Calculated properties

Compound; Symmetry; System; lab value; Theory; Remark; Result
SnSSe; R3m; under uniaxial strain of +1.6% in the [1-100] direction; -; GGA-PBEsol; -; "energy relative to the unstrained cell 1.188 meV/atom; uniaxial stress, positive in tension 0.986 GPa"
Ga2InYO6; Cm; under uniaxial strain of -1.2% in the [100] direction; -; GGA-PBE; -; "lattice constant a 12.24 Å; lattice constant b 3.391 Å; lattice constant c 6.168 Å; density 5.736 g/cm³; mean distance to the nearest neighbour 1.965 Å; shortest distance from Ga to its first shell of neighbours 1.855 Å"
Sn2NiAg5; Pmm2; -; -; LDA; -; longest distance from Ni to its first shell of neighbours 2.949 Å
CuAu-ordered InGaSb2; P-4m2; -; -; GGA-PBE; doubtful; "elastic constant C13 29.48 GPa; elastic constant C33 62.80 GPa; elastic constant C44 28.79 GPa"
Ba2ZrSnO6; Fm-3m; +1.5% uniaxial strain along [111], other dimensions held; unstrained BaZr0.5Sn0.5O3 (alloy, Pm-3m): band gap = 4.2 eV (UV-vis diffuse reflectance at room temperature); RPBE; -; computed smallest direct gap 3.641 eV
α-LiGaO2; R-3m; -; -; GGA-PBEsol; without LO-TO splitting; top optical phonon 565 cm⁻¹
ZrP5; Cmcm; -; -; HSE03; -; computed band gap 0.00 eV
SrNi2GaSi; I4mm; -; -; GGA-PBE; -; density of states within about 0.2 eV of the Fermi level 0.614 states/eV per atom